## hawleyite (CdS), +1% uniaxial strain along [110]
HSE06 results
volume: 25.6 Å³/atom
measured: unstrained CdS (F-43m): volume 24.81 Å³/atom (diffraction)

## TaP [Cmcm], +2% biaxial strain in the (001) plane, other dimensions held
LDA results
density of states within about 0.2 eV of the Fermi level: 0.466 states/eV per atom
mean Fermi velocity: 5.016 10⁵ m/s
energy relative to the unstrained cell: 16.01 meV/atom
mean in-plane stress, positive in tension: 8.562 GPa

## In2PbF4 [I4/mmm]
rev-vdW-DF2 results
median energy of the optical transitions: 4.136 eV

## vacancy-ordered double perovskite Rb2SnCl6 [Fm-3m], on the lattice of Cs2SnCl6
r2SCAN results
calculated band gap: 3.19 eV
measured: unstrained Rb2SnCl6 (Fm-3m): optical gap 4.42 eV (powder, diffuse reflectance)

## MgLi2SnS4 [I-42m]
MS1 results
remark: doubtful: it includes the strain energy of another functional's geometry
formation energy: -1.16 eV/atom

## SrCa2Ga4O9 [R32]
PBEsol results
remark: doubtful
hole mass (harmonic mean over directions): 1.651 m_e

## NpPt [Cmcm], +3% biaxial strain in the (001) plane
PBEsol results
remark: without LO-TO splitting
highest zone-center phonon frequency: 126 cm-1

## NaSr2Ca2B3N6 [Fmmm]
rev-vdW-DF2 results
mean electron effective mass: 0.38 m_e

## Sc6CuTeSe [P-62c]
PET-OMat-S (machine-learned potential) results
shear modulus (Hill average): 34.31 GPa
Young's modulus (Hill average): 88.91 GPa
highest zone-centre vibration of the computed cell: 252.7 cm⁻¹
energy relative to the P-6 order: 7.757 meV/atom
Poisson's ratio (Hill average): 0.296
longitudinal speed of sound in a polycrystal: 5.007 km/s

## Mn3Pt [Pm-3n], spins 120° order
LDA results
density of states within about 0.2 eV of the Fermi level: 1.407 states/eV per atom
largest spin moment on one atom: 0.884 μB
measured: Mn3Pt (phase not stated): ordered moment 3 μB (for Mn, 77 K, atomically ordered)

## VMo2 [P-3m1]
SCAN results
formation energy: -0.12 eV/atom

## In6TeSe2S3 [P3m1], -3% uniaxial strain along [11-20], other dimensions held
r2SCAN+D3(BJ) results
calculated band gap: 0.20 eV

## Ti2VS2Se4 [P3m1]
rev-vdW-DF2 results
net magnetic moment: 0.07 μB/atom

## Ga2AsBi [I-42d]
HSE06 results
volume: 27.1 Å³/atom

## Mn3Al2B2 [Cmmm], no spin
HSE06 results
density of states within about 0.4 eV of the Fermi level: 0.358 states/eV per atom

## SrMgSi4 [P6/mmm]
r2SCAN results
volume: 19.5 Å³/atom